compound; space group; case; method; remark; result; experimental value
Ti2AsSe2; R-3m; -; DFT-r2SCAN; -; atomic volume 20.8 Å^3/atom; -
Ba2TiSnO6 (barium titanium tin oxide); Fm-3m; (100) surface plane; DFT-r2SCAN; -; E_surf 1.16 J/m²; -
BaTi3N4 (barium titanium nitride); P4/nmm; -; DFT-r2SCAN; -; incompressibility 143 GPa; -
silicon diselenide; I-42d; -; r2SCAN+rVV10; -; net magnetization 0.00 μB per atom; -
La3Co4Si4Cl; I-4m2; -; DFT-r2SCAN; -; heat of formation -0.89 eV atom⁻¹; -
CuTcO4; I41/a; -; DFT-r2SCAN; -; "crystal density 4.73 g cm⁻³; E_compound − E_competing phases 57 meV atom⁻¹; crystal binding energy relative to isolated atoms 4.82 eV atom⁻¹"; -
Ac-Cu-Bi compound AcCuBi2; I4/mmm; (114) surface plane; r2SCAN+rVV10; -; E_surf 0.86 J/m²; -
Zr-Bi compound ZrBi3; P21/m; -; r2SCAN+D4; -; atomic volume 29.0 Å^3/atom; -
Zr4Ni2N (zirconium nickel nitride); Fd-3m; -; DFT-r2SCAN; -; "crystal density 7.29 g cm⁻³; E_compound − E_competing phases 37 meV atom⁻¹; crystal binding energy relative to isolated atoms 6.11 eV atom⁻¹; N(E_F) 0.63 per eV per atom"; -
Na18PtV5Cl36 (sodium platinum vanadium chloride); P2; -; DFT-HSE06; -; computed band gap 1.69 eV; -
monoclinic scandium oxyfluoride; -; (100) surface plane; DFT-r2SCAN; -; E_surf 0.86 J/m²; -
NaSmS2 (sodium samarium sulfide); R-3m; -; DD-r2SCANH; 4f levels left out; bandgap difference (lowest direct − fundamental, DD-r2SCANH) 0.75 eV; -
NaCuTe (sodium copper telluride); P63/mmc; -; r2SCAN+rVV10; -; atomic volume 23.3 Å^3/atom; NaCuTe (P4/nmm): volume = 22.73 Å³/atom (diffraction)
germanium arsenide; P-3m1; -; DFT-r2SCAN; -; "crystal density 5.47 g cm⁻³; E_compound − E_competing phases 128 meV atom⁻¹; crystal binding energy relative to isolated atoms 3.31 eV atom⁻¹; N(E_F) 0.06 per eV per atom"; GeAs (tetragonal high-pressure phase (distorted NaCl), quenched, I4mm): density = 6.1 g/cm³ (X-ray density)
Co-Cu-In compound Co2CuIn7; I4/mmm; -; r2SCAN+rVV10; -; heat of formation 0.00 eV atom⁻¹; -
(N2O)(SO2F2)3; P1; -; r2SCAN+rVV10; -; heat of formation -1.38 eV atom⁻¹; -